DFT results

Q: What does r²SCAN+D3(BJ) give for monoclinic Ba3CdSn2O8 (No. 6)?
A: The mean electronic relative permittivity is 4.052 and the long-wavelength refractive index (mean over directions) is 2.013.

Q: What does CHGNet 0.3.0 (machine-learned potential) give for CsCl-type MnRh?
A: The volume is 14 Å³/atom.
Experimentally, it has a volume of 14.20 Å³/atom (diffraction).

Q: What does r²SCAN+D3(BJ) give for rhombohedral Bi4Se3 (No. 166)?
A: The lowest optical phonon at the zone centre (negative if imaginary) is 13.98 cm⁻¹.

Q: What does rVV10 give for 1T-hafnium diselenide (No. 164)?
A: The volume is 26 Å³/atom.